First-principles data

- Ba2CaMoO6 (I4/m), La substituting for Ba, 1 in 6: r²SCAN (remark: doubtful) largest local magnetic moment (spin contribution) 0.370 μB
- monoclinic ordered Bi2Se1.5Te1.5 (P2/m): PBE+D4 (remark: doubtful: it includes the strain energy of another functional's geometry) ΔE_f -0.31 eV per atom
- sellaite (magnesium fluoride), (110) facet, 9.8 Å film: r2SCAN+D4 E_vac − E_CBM 2.36 eV
- orthorhombic LaSO (Cmce): LDA computed bandgap energy 1.30 eV; vs experiment: band gap = 2.56 eV (powder, diffuse reflectance)
- Ga2TeSe (P3m1), neutral Te vacancy (site 2 of 2), 32-atom cell, from the pure elements: PBE+D3(BJ) (remark: doubtful) defect formation energy 2.28 eV
- β′-ZnAu, neutral V_{Zn} center, 32-atom cell: r²SCAN mean outward relaxation of the nearest neighbours around the defect -0.044 angstrom, maximum atomic displacement in the host lattice 0.044 angstrom
- Mg2Zn, (001) film, about 10 Å thick ({0001} on the underlying hexagonal axes), with In for the outermost Mg: GGA-PBE nearest-neighbor distance averaged over all atoms 2.871 angstrom, thickness between the outermost atoms 8.048 angstrom, substituent–host nearest-neighbor distance in the film 2.932 angstrom
- W2SSe3 (P-1), neutral Se vacancy (site 3 of 3), 24-atom cell, from the pure elements: PBE+D3(BJ) defect formation energy 3.01 eV
- monoclinic PtPdS4 (P2/m), nanosheet, 2 layers: rev-vdW-DF2 nearest-neighbor distance averaged over all atoms 2.394 angstrom, thickness between the outermost atoms 7.408 angstrom, avg. interlayer spacing 4.908 angstrom
- monoclinic Sc3InGa2N6 (Cm), neutral V_{N} center (site 2 of 6), 24-atom cell, from the pure elements: PET-OMAD-S (machine-learned potential) defect formation energy 1.76 eV
- tetragonal ScAu2(001) surface (I4/mmm), 8.8 Å film: r²SCAN computed bandgap energy 0.00 eV
- zinc-blende aluminum arsenide(110) surface (F-43m), 4.1 Å film: HSE06@PBE computed bandgap energy 2.66 eV; vs experiment: bulk AlAs (F-43m): band gap = 2.17 eV (300 K)
- CoCl2 (C2/m), neutral Co vacancy, 36-atom cell: r²SCAN total magnetic moment per cell 5 μB, largest local magnetic moment (spin contribution) 2.695 μB
- trigonal K2SnGeSb2 (P3m1), In_{Sn} center (site 1 of 2), 1 in 8: r²SCAN substitution energy E_sub 0.55 eV
- monoclinic ordered Si3.5Ge0.5C3 (Cm), Al_{Si} center (site 2 of 7), 7.14% Al: GFN1-xTB (tight binding) near-Fermi-level density of states (DOS, window half-width ≈ 0.4 eV) 0.051 states/eV per atom
- monoclinic Ga4Al2P3Sb2As (Cm): MACE-MPA-0 (machine-learned potential) longitudinal sound speed in the polycrystalline material 5.236 km s⁻¹, isotropic aggregate V_S 2.879 km s⁻¹, Debye temperature from elastic constants 330.7 K
- monoclinic ordered Zr0.5Ti0.5O2(001) surface (P2_1), 10.3 Å film: PET-OMat-S (machine-learned potential) surface energy per unit area 2.14 J m-2
- hexagonal ScAuGe(11-20) surface (P6_3mc), 6.5 Å film: GGA-PBEsol vacuum work function 4.42 eV
- rock-salt hafnium nitride(001) surface (Fm-3m), 20.4 Å film: GGA-PBE nearest-neighbor distance averaged over all atoms 2.230 angstrom, film thickness (nucleus to nucleus) 18.25 angstrom, shortest nearest-neighbor distance 2.125 angstrom
- trigonal InAl2P2As(11-20) surface (P3m1), 6.0 Å film: r²SCAN ionization potential 5.68 eV
- rock-salt CsF (Fm-3m), (110) surface, 8.4 Å film: HSE06@PBE computed direct gap E_g,dir 6.187 eV
- cubic ordered Na0.25Li0.75F (Pm-3m): GGA-PBE mean atomic volume 9.8 Å3/atom
- tetragonal Mo2Co2Ni(110) surface (I4/mmm), 3.7 Å film: LDA computed bandgap energy 0.00 eV
- CuAu-ordered In0.5Al0.5As (P-4m2), neutral Al_{As} center, 32-atom cell: PBE+D3 computed width of the largest electronic gap close to E_F 0.251 eV, computed energy gap between occupied and unoccupied states 0.000 eV
- D022 tantalum trialuminide(100) surface (I4/mmm), 7.7 Å film: RPBE vacuum work function 4.29 eV; vs experiment: TaAl3 (phase not stated): work function = 3 eV (1500 K, approximate)
- GeSi3 (P3m1): GGA-PBE mean atomic volume 21.3 Å3/atom
- tetragonal Fe2CoMn(110) surface (P4/mmm), 5.9 Å film: MEAM (force field) surface energy per unit area 2.06 J m-2
- monoclinic Ba2GeSe2Te2 (P2_1/m), Bi_{Te} center (site 2 of 2), 1 in 8: HSE06+D3(BJ) total magnetic moment per cell 1 μB, largest local magnetic moment (spin contribution) 0.462 μB
- orthorhombic lithium indium diselenide: GGA-PBEsol ΔE_f -0.84 eV per atom
- monoclinic MgCdZnO3 (Cm), Ag_{Cd} center (site 1 of 2), 25% Ag: mBJ total magnetic moment per cell 1 μB, largest local magnetic moment (spin contribution) 0.372 μB
- orthorhombic BaSrTiVO6 (Pmmm): WC mean atomic volume 11.9 Å3/atom
- orthorhombic TiVSi4 (Amm2): revPBE ΔE_f -0.39 eV per atom